Calculated properties

NbLaO4 [P-4m2] by DFT (PBE) (remark: without LO-TO splitting) => highest-frequency Γ mode without LO–TO splitting 610 cm-1 [observed: NbLaO4 (monoclinic fergusonite, C2/c): highest zone-centre phonon 803.4 cm⁻¹ (powder, 300 K, Raman spectroscopy)]
CsCl-type CsBr, +2.4% isotropic strain within the (110) plane by DFT-LDA (remark: without LO-TO splitting) => highest-frequency Γ mode without LO–TO splitting 86 cm-1 [observed: unstrained CsBr (Pm-3m): highest zone-centre phonon 76.39 cm⁻¹ (measured phonon dispersion)]
TiYAl2O6 [P4/mmm] by SevenNet-l3i5 (machine-learned potential) (remark: without LO-TO splitting) => highest-frequency Γ mode without LO–TO splitting 834 cm-1
Cu4NbTi [F-43m] by MACE-MPA-0 (machine-learned potential) (remark: without LO-TO splitting) => highest-frequency Γ mode without LO–TO splitting 297 cm-1
Ru3AuAlB7 [Pm] by PET-MAD-S 1.6 (machine-learned potential) (remark: without LO-TO splitting) => highest-frequency Γ mode without LO–TO splitting 776 cm-1
Co2Ir [I4/mmm] by DFT (PBE) (remark: not the ground state; without LO-TO splitting) => highest-frequency Γ mode without LO–TO splitting 265 cm-1
Zn2AuMn3 [P-3m1] by SevenNet-l3i5 (machine-learned potential) (remark: without LO-TO splitting) => highest-frequency Γ mode without LO–TO splitting 239 cm-1
CdI2-type PtO2 by DFT-LDA (remark: without LO-TO splitting) => highest-frequency Γ mode without LO–TO splitting 579 cm-1 [observed: highest zone-centre phonon 560 cm⁻¹ (α, Eg, highest of Raman-active modes only, Raman scattering)]